Q: What does HSE give for tetragonal CuAlGeSe4 [I-4, no. 82]?
A: The calculated energy gap is 2.02 eV.
In the lab, CuAlGeSe4 (tetragonal) shows a band gap of 2.34 eV.

Q: What does DD-r2SCANH with spin-orbit coupling give for cubic GaAl3P4 [P-43m, no. 215]?
A: The calculated energy gap is 2.53 eV.

Q: What does r²SCAN give for hexagonal TiTaB4 [P6/mmm, no. 191]?
A: The calculated energy gap is 0.00 eV.

Q: What does r2SCANh give for triclinic Be8PbSn7As12P4 [P1, no. 1]?
A: The calculated energy gap is 1.00 eV.

Q: What does HSE give for cubic GaN?
A: The calculated energy gap is 3.00 eV.
Experiment gives GaN (F-43m) a band gap of 3.3 eV (zincblende, low temperature).

Task: estimate the r²SCAN result for trigonal Ti9In3O2 [P-3m1, no. 164] (NSP calculation).
Answer: calculated energy gap 0.00 eV

Q: What does HSE give for rhombohedral CaMgO2 [R-3m, no. 166]?
A: The calculated energy gap is 6.12 eV.

Task: estimate the HSE06+D3 result for tetragonal HgBeS2 [I-42d, no. 122].
Answer: calculated energy gap 2.65 eV

Task: estimate the HSE result for tetragonal Hg2GeSiP4 [I-4, no. 82].
Answer: calculated energy gap 1.50 eV

Q: What does HSE give for NaTaN2 [I-42d]?
A: The calculated energy gap is 3.79 eV.

Q: What does HSE give for orthorhombic Sr2Sc2O5 [Cmce, no. 64]?
A: The calculated energy gap is 4.90 eV.

Q: What does HSE give for rhombohedral Sr3Al2O6 [R-3c, no. 167]?
A: The calculated energy gap is 5.07 eV.
In the lab, Sr3Al2O6 (Pa-3) shows a band gap of 6.3 eV.

Task: estimate the B3LYP result for triclinic Ba8Sr7Bi8PtIn8O48 [P1, no. 1].
Answer: calculated energy gap 1.10 eV

Q: What does HSE give for Mn3O4 [I41/amd]?
A: The calculated energy gap is 2.93 eV.

Task: estimate the DFT-LDA result for monoclinic HfO2 [P21/c].
Answer: calculated energy gap 3.94 eV
In experiments on HfO2 (P21/c), the band gap is 5.8 eV (monoclinic).

Task: estimate the r2SCAN+U result for monoclinic K4Fe2O5 [P2_1/c, no. 14].
Answer: calculated energy gap 3.29 eV

Task: estimate the HSE result for trigonal Na2Sn2Ge2O7 [P-3, no. 147].
Answer: calculated energy gap 2.74 eV

Task: estimate the HSE result for Si2ON2 [Cmc21].
Answer: calculated energy gap 6.58 eV

Task: estimate the HSE result for tetragonal BaTe3 [P-42_1m, no. 113].
Answer: calculated energy gap 1.49 eV

Task: estimate the evGW0 result for ScAlO3 perovskite.
Answer: calculated energy gap 8.20 eV

Task: estimate the HSE result for Ba5(BO3)3(CN) [C2221].
Answer: calculated energy gap 5.07 eV

Task: estimate the HSE result for Fe2B2O5 [P-1].
Answer: calculated energy gap 3.51 eV
When it is measured, the band gap is 3.6 eV (absorption edge from diffuse reflectance).

Task: estimate the HSE result for Ga8As7P [F-43m].
Answer: calculated energy gap 1.50 eV

Q: What does HSE give for Li2ZnSiS4 [Pna21]?
A: The calculated energy gap is 4.70 eV.
As measured, Li2ZnSiS4 (orthorhombic) has a band gap of 3.9 eV.